BiPdSe (P213) was studied in r2SCAN+rVV10, where its volume per atom equals 22.6 Å³/atom.
Within PBEsol, Sr2La2O5 (Cmcm) is found to have a volume per atom of 17.1 Å³/atom.
Within r2SCAN, Fe1 Re3 (P63/mmc) is found to have a volume per atom of 13.8 Å³/atom.
Co2 Ge3 Y3 (Cmcm) was studied in PBEsol, where its volume per atom equals 18.4 Å³/atom.
Within r2SCAN+U, Ba1 F2 Fe2 O7 P2 (Pmmn) is found to have a volume per atom of 13.4 Å³/atom. In experiments on it, the volume is 13.35 Å³/atom (diffraction).
Within r2SCAN+U, BaV10O17 (C2/c) is found to have a volume per atom of 10.8 Å³/atom.
Hf4 N3 Zn1 (P63/mmc) was studied in r2SCAN, where its volume per atom equals 13.5 Å³/atom.
Ga5 Ni1 (I4/mcm) was studied in r2SCAN, where its volume per atom equals 15.8 Å³/atom.
Within r2SCAN, LiAlSi (F-43m) is found to have a volume per atom of 17.2 Å³/atom. In the lab, it shows a volume of 17.38 Å³/atom (diffraction).
Cr1 Ga1 O3 (C2/m) was studied in HSEsol, where its volume per atom equals 10.3 Å³/atom.
Within r2SCAN, Bi1 Se2 Y4 (Cmcm) is found to have a volume per atom of 27.2 Å³/atom.
Within r2SCAN+rVV10, O1 Y3 Zr1 (P4/mmm) is found to have a volume per atom of 23.1 Å³/atom.
Within r2SCAN, Ce1 Na2 O3 (C2/c) is found to have a volume per atom of 14.2 Å³/atom.
PbZrO4 (Pnc2) was studied in r2SCAN, where its volume per atom equals 13.0 Å³/atom.
Co1 Cu1 Fe2 (I4/mmm) was studied in r2SCAN, where its volume per atom equals 11.5 Å³/atom.
ZrBi (Cmcm) was studied in vdW-DF3-opt2, where its volume per atom equals 25.0 Å³/atom. As measured, it has a volume of 24.80 Å³/atom (293 K, diffraction).